ZnAl2GeO6 (space group P-3m1) | LDA | calculated band gap: 0.00 eV
HfPtSe₄ (space group P2/m, no. 10) | r2SCAN+D3(BJ) | density: 8.144 g/cm³ | mean distance to the nearest neighbour: 2.565 Å | lattice constant a: 6.069 Å | lattice constant b: 3.740 Å | lattice constant c: 6.196 Å | β of the conventional cell: 91.57 °
rhombohedral KNbO₃ (space group R3m, no. 160), +2% isotropic strain within the (0001) plane | GW (G₀W₀@PBEsol) | calculated band gap: 4.36 eV
Ti2SiGe (space group P21/m) | PBEsol | density of states within about 0.4 eV of the Fermi level: 0.451 states/eV per atom
Ti5Ga4 (space group P63/mcm), +1% uniaxial strain along [0001] | PBEsol | density of states within about 0.4 eV of the Fermi level: 1.052 states/eV per atom | energy relative to the unstrained cell: 0.741 meV/atom | uniaxial stress, positive in tension: 1.936 GPa
HfS₄Sn (space group P3̄m1, no. 164), under 0.5 GPa pressure | GLLB-SC | mean electron mass: 0.47 m_e
In3AsSb2 (space group Imm2) | PBE | volume: 34.1 Å³/atom
AuIn (space group Fm3̄m, no. 225) | PBE (remark: doubtful) | mean Fermi velocity: 13.22 10⁵ m/s
Ge₃SSe₄Sn₂ (space group Cm, no. 8), -0.5% isotropic strain within the (001) plane | LDA (remark: doubtful: the gap is so narrow that the bands may be crossed or inverted) | calculated smallest direct gap: 0.073 eV
B2 AuZn (space group Pm3̄m, no. 221) | PBEsol | density of states within about 0.2 eV of the Fermi level: 0.231 states/eV per atom | mean Fermi velocity: 14.85 10⁵ m/s | Drude plasma energy (mean over directions): 9.502 eV | resistivity times mean free path, ρλ (mean over directions): 8.152 10⁻¹⁶ Ω m²
WC-type VN (space group P-6m2), +1% uniaxial strain along [1-100] | RPBE (remark: doubtful) | density of states within about 0.2 eV of the Fermi level: 0.152 states/eV per atom
Bi₅Pb (space group P6̄2m, no. 189), under 1.5 GPa pressure | PBE+D3 | volume: 30.5 Å³/atom
CCr₂Mo₄N₅ (space group P3m1, no. 156), -1.2% isotropic strain within the (0001) plane | PBEsol | volume: 9.1 Å³/atom
C₄Ge₃Si (space group P4̄3m, no. 215), under uniaxial strain of +2% in the [001] direction, other dimensions fixed | GFN1-xTB (tight binding) | energy relative to the unstrained cell: 4.226 meV/atom | uniaxial stress, positive in tension: 5.561 GPa
NbRuO4 (space group Cmmm), +0.5% biaxial strain in the (010) plane | r2SCAN | energy relative to the unstrained cell: 1.008 meV/atom | mean in-plane stress, positive in tension: 3.273 GPa
GaSb₃SeTe₅ (space group Imm2, no. 44), +2% [010] uniaxial strain | PBEsol | calculated band gap: 0.00 eV
BaHfO₆PbSr (space group F4̄3m, no. 216), cell parameters taken from BaSrHfTiO₆ | SCAN | calculated smallest direct gap: 4.332 eV
AsCa₄CsO₃ (space group P6̄m2, no. 187) | PBE | calculated band gap: 1.45 eV
BrINbO, 2D sheet, in-plane εxx = εyy = -0.75% | PBEsol | mean electron mass: 0.61 m_e
O₃W (space group Pm3̄m, no. 221), -1.5% [001] uniaxial strain | PBE (remark: doubtful) | hole mass (harmonic mean over directions): 1.735 m_e
GaO₆SbSr₂ (space group P4/mmm, no. 123) | PBE | mean electron mass: 0.17 m_e
zincblende CdTe, -1.2% [110] uniaxial strain | r2SCAN | density: 5.675 g/cm³ | mean distance to the nearest neighbour: 2.834 Å | shortest distance from Cd to its first shell of neighbours: 2.834 Å | longest distance from Cd to its first shell of neighbours: 2.838 Å | mean transverse strain: 0.401 %; vs expt.: unstrained CdTe (F-43m): density = 5.84 g/cm³
O₆Sr₂TiZr (space group Amm2, no. 38) | vdW-DF (remark: doubtful: it includes the strain energy of another functional's geometry) | energy of formation: -3.46 eV/atom
ScAlSi2O7 (space group C2) | PBE (remark: doubtful) | hole mass (harmonic mean over directions): 2.696 m_e
cubic perovskite CsF₃Sr | LDA (remark: doubtful) | hole mass (harmonic mean over directions): 1.520 m_e
Mo₃S₈Ta (space group Imm2, no. 44), -1% [001] uniaxial strain | PBE+D3(BJ) | energy relative to the unstrained cell: 1.229 meV/atom | uniaxial stress, positive in tension: -2.109 GPa
VWCO (space group R3m) | RPBE | density of states within about 0.2 eV of the Fermi level: 0.482 states/eV per atom | mean Fermi velocity: 4.098 10⁵ m/s
Ge2Bi2Te5 (space group Cm), -1% uniaxial strain along [010] | SevenNet-l3i5 (machine-learned potential) | energy relative to the unstrained cell: 1.033 meV/atom | uniaxial stress, positive in tension: -0.997 GPa
O₅Sb₂Si (space group Imm2, no. 44) | PBE+D3(BJ) | energy of formation: -1.37 eV/atom
GeHfO₈Si₂ (space group P1, no. 1) | MACE-MPA-0 (machine-learned potential) | shear modulus (Hill average): 102.6 GPa | Young's modulus (Hill average): 263.7 GPa | highest zone-centre vibration of the computed cell: 948.3 cm⁻¹ | energy relative to the C222 order: -96.25 meV/atom | Poisson's ratio (Hill average): 0.284 | longitudinal speed of sound in a polycrystal: 7.605 km/s
Ni2AlFe (space group P4/mmm), -1.5% uniaxial strain along [001] | PBE | volume: 11.8 Å³/atom
Bi₄GeTe₇ (space group P3̄m1, no. 164), -1% isotropic strain within the (0001) plane | rev-vdW-DF2 | calculated band gap: 0.46 eV; vs expt.: unstrained Bi4GeTe7 (layered, alternating Bi2Te3 quintuple and GeBi2Te4 septuple layers, PbBi4Te7 type, P-3m1): band gap = 0.17 eV (single crystal, 23 K, ARPES)